PdPtSi2 in #26, in the PdNiSi2 lattice by PBE → average nearest-neighbor distance 2.394 angstrom, mean Pt-site bond distance (CN = 10) 2.597 angstrom
NbAs in #109 by PBE → bulk modulus K 163 GPa [experimental value: bulk modulus 180 GPa (tetragonal, high-pressure XRD)]
SrZrO3 in R3m by MACE-MPA-0 (machine-learned potential) → mean atomic volume 14.9 Å3/atom [experimental value: SrZrO3 (Pnma): volume 13.79 Å³/atom (diffraction)]
CdSnO3 in C2/m, +1.2% uniaxial strain along [010] by PBE (remark: doubtful) → orientationally averaged effective hole mass (harmonic average) 2.734 m_0
Mo by LDA → mean atomic volume 15.1 Å3/atom [experimental value: volume 15.57 Å³/atom (diffraction)]
monoclinic Cu2GeS3 in Cc by optB88-vdW → mean atomic volume 19.2 Å3/atom
NaCd2 in #227 by PBE → frequency of the lowest Γ-point optical mode (negative values denote imaginary frequencies) 36.93 1/cm
Ti2NbWCo8 in #25, biaxially strained by +2% in the (010) plane by SevenNet-l3i5 (machine-learned potential) → mean atomic volume 12.6 Å3/atom
BiSbS3, sheet, +0.8% biaxial strain in its plane by PBEsol → electron affinity 5.17 eV
ilmenite-type ZnTiO3 by HSEsol → computed Eg (direct) 4.644 eV [experimental value: band gap 3.1 eV]
orthorhombic GeS, biaxially strained by +3.6% in the (100) plane by LDA → average electron effective mass 0.27 m_0
L12 YAl3 in Pm-3m by LDA → bulk modulus K 85 GPa